formula; space group; functional; calculated band gap [eV]; measured
Li₃InP₂; I4̄2d, tetragonal; HSE06; 2.06; Li3InP2 (I41/acd): band gap 1.99 eV (powder, UV-Vis reflectance)
MgB7; Cmmm; GGA-PBE; 0.00; MgB7 (Imma): band gap 1.9 eV (single crystal, UV-vis spectroscopy)
Pb₂ZrTiO₆; I4mm, tetragonal; r²SCANh; 3.36; -
NaLaCo2O6; I222; r²SCAN; 0.00; -
Ruddlesden-Popper Sr₂ZrO₄; -; r²SCAN; 3.78; -
BC₂N; Amm2, orthorhombic; GGA-PBE; 1.55; BC2N (phase not stated): band gap 2.0 eV
ZrIBr; R3m, rhombohedral; HSE06; 1.05; -
K₂Ag₂SiTe₄; Ibam, orthorhombic; r²SCAN+rVV10; 1.09; -